DFT results

Formula & Space group & Theory & High-frequency dielectric constant ε$_∞$ (r2SCAN) & expt. \\
\hline
KBiO$_2$ & C2/c, #15 & r²SCAN & 3.95 & - \\
MgAl$_6$P$_6$Te & P6$_3$, #173 & r²SCAN & 7.25 & - \\
HgSeS$_2$ & C2/c, #15 & r²SCAN & 7.53 & - \\
chalcopyrite MgSiP2 & I-42d & r²SCAN & 7.71 & electronic permittivity 7.423 (single crystal, in the basal plane, ellipsometry) \\
IrSCl$_3$ & C2, #5 & r²SCAN & 4.47 & - \\
calcium dioxide (CaO$_2$) & Pa-3, #205 & r²SCAN & 3.02 & - \\
Na$_3$CuC$_4$ & R-3m, #166 & r²SCAN & 3.15 & - \\
Rb$_2$CuAuCl$_6$ & I4/mmm, #139 & r²SCAN & 17.24 & - \\
BiSeBr & Pnma & r²SCAN & 8.57 & - \\
Rb$_3$Al$_2$(PO$_4$)$_3$ & Cmc2$_1$, #36 & r²SCAN & 2.25 & - \\
Mg$_5$TeSe$_3$S & P1, #1 & r²SCAN & 4.36 & - \\
LiCuIn$_2$Te$_4$ & I-4, #82 & r²SCAN & 8.73 & - \\